Calculated properties

Compound & Space group & System & experimental value & Theory & Average volume per atom [A^3/atom] \\
\hline
ScB₇N₈ & Cm & - & - & PBE+D3(BJ) & 9.4 \\
Al₅AsSb₄ & R3m & -1% (0001) biaxial strain & - & PET-OMat-S (machine-learned potential) & 28.4 \\
TaMo2ReS8 & Pmm2 & -1% biaxial strain in the (010) plane & - & PET-MAD-S 1.6+D3(BJ) (machine-learned potential) & 17.7 \\
TiTa & Cmmm & +2.4% axial strain in the [100] direction & - & EAM (force field) & 17.9 \\
Zn6S5Se & P3m1 & - & - & DFT-PBEsol & 19.7 \\
Ge₂CO₆ & C2 & - & - & MACE-MPA-0+D3(BJ) (machine-learned potential) & 11.4 \\
HfTi4C2N3 & R3m & +1% biaxial strain in the (0001) plane & - & PET-OMat-S (machine-learned potential) & 10.5 \\
Bi₃Sb₂Te₅ & R3̄m & at 4.5 gigapascals & - & PET-OMat-S (machine-learned potential) & 29.3 \\
NiVAsO₆ & Cc & - & - & SevenNet-l3i5 (machine-learned potential) & 13.5 \\
Sc₅AlN₆ & C2/m & - & - & DFT-PBEsol & 10.7 \\
Re₂MoO₉ & P4/mmm & - & - & CHGNet 0.3.0 (machine-learned potential) & 13.8 \\
Ge₆Si₅C & P3m1 & -0.8% (112̄0) biaxial strain & - & DFT-PBEsol & 19.5 \\
Cd5ZnS3Se3 & P3m1 & -1% biaxial strain in the (0001) plane & - & PBE+D4 & 25.9 \\
W₃TiS₄Te₄ & Pm & - & - & PBE+D3(BJ) & 21.3 \\
K₂PtC₂ & P3̄m1 & - & - & MACE-MPA-0 (machine-learned potential) & 24.4 \\
ErTiC4 & Pmmm & - & - & PET-OMat-S (machine-learned potential) & 9.4 \\
TiYO3 & P3m1 & - & TiYO3 (Pnma): volume 11.55 Å³/atom (293 K, diffraction) & DFT-PBE & 12.1 \\
omega-phase Ti & - & +3% (101̄0) biaxial strain & unstrained Ti (P63/mmc): volume 17.66 Å³/atom (diffraction) & DFT-PBE & 17.8 \\
fcc Pt & - & - & volume 15.09 Å³/atom (diffraction) & revPBE & 15.8 \\
SrYGaO₄ & I4mm & at 8 gigapascals & - & PET-MAD-S 1.6 (machine-learned potential) & 11.9 \\
Si & Pm-3m & started as Pm-3m & Si (Fd-3m): volume 20.02 Å³/atom (298 K, diffraction) & optB88-vdW & 17.1 \\
In₄Al₂P₅As & Pmm2 & - & - & DFT-PBEsol & 24.0 \\
monoclinic HfO2 & P21/c & at 6 GPa & HfO2 (P21/c) at ambient pressure: volume 11.53 Å³/atom (diffraction) & DFT-PBE & 11.4 \\
β-Si₃N₄ & - & +1% (101̄0) biaxial strain & unstrained Si3N4 (P63/m): volume 10.39 Å³/atom (200 K, diffraction) & GFN1-xTB (tight binding) & 11.5 \\